First-principles data

Task: estimate the DFT (PBE) result for monoclinic magnesium orthosilicate (Mg2SiO4) (space group C2/m) (at p = 7.5 GPa).
Answer: atomic volume 10.4 Å3/atom
When Mg2SiO4 (Pnma) at ambient pressure is measured, the volume is 10.34 Å³/atom (diffraction).

Task: estimate the SevenNet-0 (machine-learned potential) result for orthorhombic WVSiN (space group Pmm2).
Answer: atomic volume 12.5 Å3/atom

Q: What does MACE-MPA-0 (machine-learned potential) give for rhombohedral Sc4VN5 (space group R-3m)?
A: The formation enthalpy is -1.77 eV atom⁻¹.

Q: What does DFT (PBE) give for a nanosheet of Hf4S3Te3Se2 (in-plane εxx = εyy = +1%)?
A: The energy relative to the unstrained structure is 1.652 meV per atom and the mean normal membrane stress (tension positive) is 0.759 N/m.